{"compound": "Th3Si2", "space_group": "P4/mbm, tetragonal", "method": "DFT-PBE", "a-axis length [Å]": 7.842, "c lattice constant [Å]": 4.160, "expt.": "a = 7.841, c = 4.166 Å (tetragonal)"}
{"compound": "CeB4", "space_group": "P4/mbm", "method": "optB86b-vdW", "a-axis length [Å]": 7.169, "c lattice constant [Å]": 4.070, "expt.": "a = 7.205, c = 4.091 Å (tetragonal)"}
{"compound": "BaSnS2", "space_group": "P21/c", "method": "vdW-DF-cx", "a-axis length [Å]": 6.066, "unit-cell parameter b [Å]": 12.011, "c lattice constant [Å]": 6.210, "lattice angle β [degrees]": 97.40, "expt.": "a = 6.092, b = 12.162, c = 6.246 Å (monoclinic, P21/c setting, powder XRD, on the paper's own axes)"}
{"compound": "rutile ZnF2", "space_group": "P42/mnm, tetragonal", "method": "DFT-PBEsol", "a-axis length [Å]": 4.718, "c lattice constant [Å]": 3.128, "expt.": "a = 4.715, c = 3.131 Å"}
{"compound": "pyrite-type OsS2", "method": "LAK", "a-axis length [Å]": 5.696, "expt.": "a = 5.63 Å (C2 (pyrite type), diffraction)"}
{"compound": "CoSn-type RhPb", "method": "optB88-vdW", "a-axis length [Å]": 5.758, "c lattice constant [Å]": 4.511, "expt.": "a = 5.678, c = 4.428 Å (CoSn type, X-ray diffraction)"}
{"compound": "zircon-type YAsO4", "space_group": "I41/amd, tetragonal", "method": "BLYP", "a-axis length [Å]": 7.204, "c lattice constant [Å]": 6.405, "expt.": "a = 7.039, c = 6.272 Å (chernovite, single crystal)"}
{"compound": "sillenite-type Bi12SiO20", "method": "r2SCAN0", "a-axis length [Å]": 10.097, "expt.": "a = 10.1 Å (cubic, single crystal)"}
{"compound": "O'3-NaNiO2", "space_group": "C2/m", "method": "DFT-PBEsol", "a-axis length [Å]": 5.380, "unit-cell parameter b [Å]": 2.821, "c lattice constant [Å]": 5.524, "lattice angle β [degrees]": 111.01, "expt.": "a = 5.321, b = 2.844, c = 5.582 Å (powder diffraction, on the paper's own axes)"}
{"compound": "L21 Ni2NbAl", "method": "DFT (r2SCAN)", "a-axis length [Å]": 5.953, "expt.": "a = 5.974 Å (Cu2MnAl type)"}
{"compound": "zinc-blende CdS", "space_group": "F-43m, cubic", "method": "optB88-vdW", "a-axis length [Å]": 5.904, "expt.": "a = 5.825 Å (zincblende, 298 K)"}
{"compound": "Ti5Si3", "space_group": "P63/mcm, hexagonal", "method": "LAK", "a-axis length [Å]": 7.491, "c lattice constant [Å]": 5.149, "expt.": "a = 7.44, c = 5.13 Å (hexagonal)"}
{"compound": "orthorhombic EuF3", "method": "LAK", "a-axis length [Å]": 6.697, "unit-cell parameter b [Å]": 7.066, "c lattice constant [Å]": 4.379, "expt.": "a = 6.616, b = 7.013, c = 4.392 Å (diffraction, on the paper's own axes)"}
{"compound": "cubic SrTiO3", "space_group": "Pm-3m, cubic", "method": "DFT (LDA)", "a-axis length [Å]": 3.854, "expt.": "a = 3.906 Å"}
{"compound": "orthorhombic GeS", "method": "r2SCANh", "a-axis length [Å]": 10.894, "unit-cell parameter b [Å]": 3.575, "c lattice constant [Å]": 4.556, "expt.": "a = 10.47, b = 3.641, c = 4.297 Å (diffraction, on the paper's own axes)"}
{"compound": "half-Heusler TiCoSb", "space_group": "F-43m, cubic", "method": "r2SCAN+rVV10", "a-axis length [Å]": 5.836, "expt.": "a = 5.883 Å (C1b half-Heusler, X-ray powder diffraction)"}
{"compound": "Mo5Ge3", "space_group": "P63/mcm, hexagonal", "method": "B3LYP", "a-axis length [Å]": 7.505, "c lattice constant [Å]": 5.141}
{"compound": "lacunar spinel GaV4Se8", "space_group": "F-43m, cubic", "method": "r2SCAN+rVV10", "a-axis length [Å]": 10.148, "expt.": "a = 10.135 Å (diffraction)"}
{"compound": "RbH2PO4", "space_group": "I-42d", "method": "LAK", "a-axis length [Å]": 7.505, "c lattice constant [Å]": 7.233, "expt.": "a = 7.622, c = 7.315 Å (tetragonal (paraelectric, phase III), 298 K)"}
{"compound": "α-K2Hg3Sn2S8", "method": "PBE0", "a-axis length [Å]": 19.882, "unit-cell parameter b [Å]": 9.970, "c lattice constant [Å]": 8.798, "expt.": "a = 19.563, b = 9.853, c = 8.467 Å (single crystal, single-crystal X-ray diffraction, on the paper's own axes)"}
{"compound": "NaAsSe2", "space_group": "Pbca", "method": "r2SCAN0", "a-axis length [Å]": 5.853, "unit-cell parameter b [Å]": 24.470, "c lattice constant [Å]": 11.956, "expt.": "a = 5.83, b = 24.27, c = 11.82 Å (diffraction, on the paper's own axes)"}
{"compound": "LiNO3", "space_group": "R-3c, rhombohedral", "method": "DFT-PBE", "a-axis length [Å]": 4.754, "c lattice constant [Å]": 15.431, "expt.": "a = 4.68, c = 15.23 Å (G0_1 type)"}
{"compound": "hexagonal YSi2", "method": "r2SCAN+D4", "a-axis length [Å]": 4.053, "c lattice constant [Å]": 3.982, "expt.": "a = 3.83, c = 4.14 Å (diffraction)"}
{"compound": "A15 Cr3Si", "method": "revPBE", "a-axis length [Å]": 4.533, "expt.": "a = 4.56 Å"}
{"compound": "MgCu2-type YFe2", "method": "PBE0", "a-axis length [Å]": 7.527, "expt.": "a = 7.357 Å (Laves phase, X-ray powder diffraction)"}
{"compound": "1:2 ordered perovskite Ba3MgTa2O9", "method": "revPBE+D3", "a-axis length [Å]": 5.787, "c lattice constant [Å]": 7.111, "expt.": "a = 5.774, c = 7.094 Å (diffraction)"}
{"compound": "Cu2CdSiS4", "space_group": "Pmn21", "method": "hybrid DFT (HSE06)", "a-axis length [Å]": 7.642, "unit-cell parameter b [Å]": 6.509, "c lattice constant [Å]": 6.269, "expt.": "a = 7.609, b = 6.481, c = 6.249 Å (single crystal, 296 K, single-crystal XRD, on the paper's own axes)"}
{"compound": "AsI3", "space_group": "R-3", "method": "r2SCAN0", "a-axis length [Å]": 7.412, "c lattice constant [Å]": 22.270, "expt.": "a = 7.215, c = 21.468 Å"}
{"compound": "TbPO4", "space_group": "I41/amd", "method": "DFT (LDA)", "a-axis length [Å]": 6.837, "c lattice constant [Å]": 5.980, "expt.": "a = 6.941, c = 6.07 Å (zircon)"}
{"compound": "CuAl2O4", "space_group": "Fd-3m", "method": "rev-vdW-DF2", "a-axis length [Å]": 8.125, "expt.": "a = 8.09 Å (H1_1 (spinel type), diffraction)"}
{"compound": "α-Sb2Te3", "method": "LAK", "a-axis length [Å]": 4.406, "c lattice constant [Å]": 32.694, "expt.": "a = 4.25 Å"}
{"compound": "Cs2HgSn3Se8", "space_group": "P212121", "method": "DFT-PBE", "a-axis length [Å]": 8.181, "unit-cell parameter b [Å]": 13.663, "c lattice constant [Å]": 18.950, "expt.": "a = 7.92, b = 12.666, c = 18.538 Å (293 K, diffraction, on the paper's own axes)"}